First-principles data

Calculations on Ga2Se5 (C2/m) with HSE06+D3 yield a magnetic moment of 0.00 μB per atom.

Calculations on MgHg2Cd2Se5 (I-4m2) with r²SCAN+rVV10 yield a shear modulus of 14 GPa and a Young's modulus of 39 GPa.

With r²SCAN with spin-orbit coupling, we obtain for In2Se2S (R3m) a spin splitting at the valence edge in r2SCAN of 0.000 meV, a linear coefficient of the valence edge's spin splitting in r2SCAN of 0.00 eV Å, a share of Rashba's pattern in the valence edge's spins in r2SCAN of 0.00 %, a spin splitting at the conduction edge in r2SCAN of 0.000 meV and a linear coefficient of the conduction edge's spin splitting in r2SCAN of 0.09 eV Å.

Calculations on In3SbSe2 (103) (Immm) with RPBE yield an adsorption energy of OH by RPBE of 0.30 eV.

With r²SCAN+rVV10, we obtain for In2Se3 (Cm) (no spin) a density of 5.95 g/cm³ and a cohesive energy of 3.33 eV/atom. As measured, In2Se3 (phase not stated) has a density of 5.67 g/cm³ (300 K) and a cohesive energy of 3.05 eV per atom (heats of formation).

With r2SCAN, we obtain for DyFeBr (R-3m) a density of 6.79 g/cm³, an energy above competing phases of 36 meV/atom and a states at Fermi level of 0.33 per eV per atom.

Calculations on Mn2Al13 (P-1) with r2SCAN yield a shear modulus of 44 GPa and a Young's modulus of 112 GPa.

Calculations on Cd2ZnSe2S (Cmc21) with DD-r²SCANH with spin-orbit coupling yield an excess of the least direct gap over the band gap by DD-r2SCANH of 0.00 eV.

Calculations on Ga at an interstitial site (Ga_i) in Cu2GeO3 (Cc) with the study of a defect (r²SCAN, against HSE06's band edges) yield a defect's formation energy in mid-gap, under the growth that favours it of 3.63 eV and an interstitial's formation energy in mid-gap, from its element of 0.67 eV.

With r2SCAN, we obtain for LuIn17Al6O36 (P1) a volume of 11.9 Å³ per atom.

Calculations on Sc2SnTe4 (C2/m) with HSE06 yield a calculated least direct gap of 1.00 eV and a calculated band gap with spin-orbit coupling of 0.27 eV.

Calculations on chalcopyrite CuGaSe2 (I-42d) with HSE06+D3 yield a calculated least direct gap of 1.55 eV, a calculated band gap with spin-orbit coupling of 1.48 eV, a density of 5.71 g/cm³ and an energy above competing phases of -73 meV/atom. In experiments on CuGaSe2 (I-42d), the band gap is 1.64 eV, the band gap is 1.68 eV (chalcopyrite, 300 K) and the density is 5.56 g/cm³ (chalcopyrite).

With r2SCAN, we obtain for a neutral Ga vacancy (VGa) in La2Rh3Ga9 (C2/c) a change of the net moment by a vacancy of 0.00 μB.

Calculations on ordered inverse spinel MgGa2O4 (P4_122) with HSE06 yield a formation energy of -2.25 eV per atom.

With an optimally tuned hybrid (PBE-based), we obtain for NaYMgWO6 (Pc) a tuned share of exact exchange at short range of 25.1 % and a spread of the Wannier function that it's tuned on of 1.08 Å².

Calculations on Mg2Rh3Bi (01-12) (P-3m1) with r2SCAN yield a surface energy of 1.21 J/m².

With r²SCAN+rVV10, we obtain for V2P3O10 (P2_1/m) (face: (0 1 1)) a surface energy of the lowest termination of (011) of 0.85 J/m².

Calculations on wolframite-type MnMoO4 (P2/c) (ion: H, by: interstitial, directions: 1) with a search for hops corrected in HSE06 (with a learned potential, which alone relaxed some or all structures) (remark: here with no correction for the supercell's size) yield a migration barrier for interstitial H along the easiest path, by HSE06 of 0.892 eV.

With the study of a defect (r²SCAN, against HSE06's band edges, with one trapped carrier's self-interaction removed), we obtain for K on Ba's site in BaTa6O16 (Amm2) a defect's formation energy in mid-gap, under the growth that favours it of -0.12 eV.

With HSE06 without dispersion (on r²SCAN+rVV10's structures), we obtain for SnPO3F (P2_1/c) (scheme: MBD-FI, parts: layers) an exfoliation energy in HSE06 without a dispersion term of 0.3 meV/Å².

With r²SCAN+rVV10, we obtain for Rb7O3 (001) (P2/m) a surface energy of 0.06 J/m².

Calculations on Na2SnO3 (C2/m) with HSE06 yield a calculated least direct gap of 4.51 eV, a calculated band gap with spin-orbit coupling of 4.41 eV, a density of 4.88 g/cm³ and an energy above competing phases of -90 meV/atom. Experiment gives Na2SnO3 (C2/c) a band gap of 4.2 eV (powder, diffuse reflectance at room temperature).

Calculations on Gd7Ni8TiO16 (P-1) with HSE06 yield a formation energy of -2.39 eV per atom.

Calculations on PtAu3Ga8 (Pm-3m) with r2SCAN yield a magnetic moment of 0.00 μB per atom.